Calculated properties

Q: What does r2SCAN give for magnesium telluride (F-43m, no. 216) (-3% uniaxial strain along [111])?
A: The cell volume per atom is 33.3 A^3/atom.
Experiment gives unstrained MgTe (P63mc) a volume of 33.00 Å³/atom (diffraction).

Task: estimate the r²SCAN+rVV10 result for Nb5W4Mo (P4/mmm, no. 123).
Answer: cell volume per atom 16.7 A^3/atom

Q: What does rVV10 give for manganese(II) perrhenate (P-3m1, no. 164) (+1.5% biaxial strain in the (0001) plane) (remark: not the ground state)?
A: The cell volume per atom is 16.0 A^3/atom.

Task: estimate the mBEEF result for TiNbCo5Pt (Pmm2, no. 25).
Answer: cell volume per atom 11.8 A^3/atom